Task: estimate the r2SCAN+D3(BJ)-ATM result for ScAsS3 in #161.
Answer: harmonic average of the effective mass of holes over crystal directions 1.167 m_0

Q: What does HSE06 hybrid DFT give for CaSiP2O8 in C2/m?
A: The formation enthalpy is -2.68 eV/atom.

Task: estimate the MGGAC result for CrFeCoPb in #216 (lattice fixed to that of CrFeCoGe).
Answer: D(E) averaged from about 0.2 eV below to about 0.2 eV above EF 0.465 states/eV per atom, mean carrier speed at the Fermi energy 2.808 10⁵ m/s, spin polarization P close to the Fermi level 68.72 % and maximum site-projected spin moment 2.268 μ_B

Q: What does SevenNet-l3i5+D3(BJ) (machine-learned potential) give for KNa2As in #225?
A: The VRH shear modulus G is 12.97 GPa, the VRH-averaged elastic modulus E is 33.32 GPa, the C11 is 38.55 GPa, the C12 is 19.44 GPa, the C44 is 15.91 GPa and the Poisson's ratio νH in the Hill approximation is 0.285.

Task: estimate the PBEsol+DMFT result for V2Ga in #139.
Answer: maximum long-time d-shell magnetic moment in the paramagnetic phase 0.291 μ_B, instantaneous d-shell moment (maximum over sites) 1.905 μ_B and ratio of the quasiparticle effective mass to the band mass 1.351

Task: estimate the DFT (PBEsol) result for calcium peroxide in #63 (biaxial ε∥ = +1.5%, (001) plane).
Answer: elastic strain energy 2.389 meV atom⁻¹ and avg. in-plane stress (+ = tension) 2.142 GPa

When Zr3N4 (I-43d) is measured, the volume is 10.94 Å³/atom (diffraction).
Q: What does DFT (PBEsol) give for zirconium(IV) nitride in #227?
A: The V/N is 13.4 Å³ per atom.

Task: estimate the r2SCAN+SOC result for AgY2AsTe2 in #119.
Answer: V/N 35.8 Å³ per atom

Task: estimate the r2SCAN+rVV10 result for indium arsenide in #129.
Answer: mean carrier speed at the Fermi energy 3.985 10⁵ m/s

Task: estimate the r2SCAN meta-GGA result for AgNi2AlO4 in I-42m (+2.4% biaxial strain in the (110) plane, other dimensions held).
Answer: maximum site-projected spin moment 1.650 μ_B, elastic strain energy -39.66 meV atom⁻¹ and avg. in-plane stress (+ = tension) 2.729 GPa

Q: What does r2SCAN+rVV10 give for TlGaAl3As5 in Imm2?
A: The calculated E_gap is 0.98 eV.

Task: estimate the DFT-LDA result for ZrTaSe2Te2 in #156.
Answer: V/N 23.8 Å³ per atom

Q: What does DFT (PBEsol) give for Ba2V2Se2OF2 in I4/mmm (+1.5% uniaxial strain along [100]) (remark: not the ground state; doubtful: two programs disagree under PBEsol)?
A: The D(E) averaged from about 0.2 eV below to about 0.2 eV above EF is 0.382 states/eV per atom, the maximum site-projected spin moment is 1.579 μ_B, the elastic strain energy is -27.05 meV atom⁻¹ and the axial stress under uniaxial loading (tensile positive) is 0.303 GPa.

Q: What does DFT (PBEsol) give for LiMgPtAs in #216?
A: The lowest zone-center optical phonon frequency (negative if imaginary) is 58.04 cm⁻¹.

Task: estimate the HSE03 result for GeSi3 in #115.
Answer: calculated minimum direct energy gap 1.085 eV

Task: estimate the r2SCAN meta-GGA result for CsGaH4 in #216 (remark: without LO-TO splitting).
Answer: maximum zone-center phonon frequency (no LO-TO splitting) 1849 cm⁻¹

Q: What does DFT (PBEsol) give for K3NbO4 in #44?
A: The formation enthalpy is -2.15 eV/atom.

Q: What does DFT (PBEsol) give for HfRuCoGa in F-43m?
A: The V/N is 14.1 Å³ per atom.

Q: What does DFT (PBEsol) give for SnSi5Ge4 in #44?
A: The longitudinal sound speed in the polycrystalline material is 5.961 km s⁻¹, the isotropic aggregate VS is 3.570 km s⁻¹ and the Debye temperature from elastic constants is 417.7 K.

Task: estimate the r2SCAN+rVV10 result for LaPtNiGa in #160.
Answer: D(E) averaged from about 0.2 eV below to about 0.2 eV above EF 0.593 states/eV per atom and mean carrier speed at the Fermi energy 4.781 10⁵ m/s

Q: What does DFT (PBEsol) give for Ca2Rh3As in R-3m (+1% biaxial strain in the (0001) plane)?
A: The lowest zone-center optical phonon frequency (negative if imaginary) is 95.97 cm⁻¹.

Task: estimate the BEEF-vdW result for Cu2MgSiO4 in #12.
Answer: formation enthalpy -1.85 eV/atom

Q: What does HSE06+D3(BJ) give for PtSSe in #10 (remark: doubtful: it relaxed to a cell whose proportions differ from the given one's by over 8%)?
A: The calculated E_gap is 0.00 eV.

Task: estimate the HSE06 hybrid DFT result for Sc3Ru2Pt in Cmmm (on the lattice of Sc3Ru2Ni).
Answer: D(E) averaged from about 0.2 eV below to about 0.2 eV above EF 0.350 states/eV per atom